Simulation summary

Co2Fe2N in P4/mmm (biaxial ε_∥ = -0.8%, (001) plane) was studied in MACE-MPA-0 (machine-learned potential), where its volume equals 10.4 A^3/atom.
Measurements on AgNiO2 (R-3m) find a volume of 11.45 Å³/atom (diffraction). Within PET-OMat-S (machine-learned potential), AgNiO2 in P-4m2 is found to have a volume of 12.7 A^3/atom.
AuBr in P42/ncm (-0.75% uniaxial strain along [100]) was studied in HSE06@PBE, where its theoretical E_g^dir equals 2.361 eV.
As measured, GaN (F-43m) has an electron mass of 0.15 m_e (zincblende, band edge). Within LDA, zinc-blende GaN in F-43m is found to have an electron effective mass m* of 0.16 mₑ.
Within PET-OMat-S (machine-learned potential), PtCoNi6 in P4/mmm is found to have a volume of 11.5 A^3/atom.
GaAlP2 in Cm was studied in vdW-DF-cx, where its electron effective mass m* equals 0.30 mₑ.
Within GGA-PBEsol, Pt2Pd in P-3m1 is found to have a ΔE_f of -0.02 eV per atom.
Within r²SCAN, Pt4Pd2GeSi2 in Immm is found to have a ΔE_f of -0.65 eV per atom.
LaB3O6 in C2/c (biaxial ε_∥ = -1.2%, (001) plane) was studied in GGA-PBEsol (remark: doubtful), where its harmonic mean of the directional hole effective masses equals 1.758 mₑ.
CdI2-type MgI2 in P-3m1 was studied in PBE+D3(BJ), where its frequency of the lowest Γ-point optical mode (negative values denote imaginary frequencies) equals 66.68 cm^-1, its mean electronic dielectric constant ε_∞ equals 4.365, its orientationally averaged refractive index in the long-wavelength limit equals 2.089 and its birefringence Δn (n_e − n_o) equals -0.115.
Within PET-OMat-S (machine-learned potential), NbNa3S4 in I-43m is found to have a ΔE_f of -1.08 eV per atom.
Ti2MnCdO6 in R3 was studied in r²SCAN (remark: doubtful: it includes the strain energy of another functional's geometry), where its ΔE_f equals -2.70 eV per atom.
AlCu2Ru in F-43m was studied in GGA-PBE, where its D_calc equals 8.135 g/cm^3, its avg. NN distance r_NN equals 2.567 angstrom, its unit-cell edge length a equals 5.928 angstrom and its mean bond length between the Ru site and its 8 nearest neighbours equals 2.567 angstrom.
Within GGA-PBEsol, ordered Hf0.75Zr0.25O2 in I-42m (biaxial ε_∥ = -1.5%, (100) plane) is found to have a theoretical E_g^dir of 4.414 eV.
InAlAsBi in R3m (cell parameters taken from InAlAsSb) was studied in GGA-PBE, where its avg. NN distance r_NN equals 2.570 angstrom and its mean bond length between the Bi site and its 4 nearest neighbours equals 2.755 angstrom.
MoNiP2 in P6_3/mmc (uniaxial strain ∥ [0001]: -1.2%) was studied in LDA, where its volume equals 12.9 A^3/atom.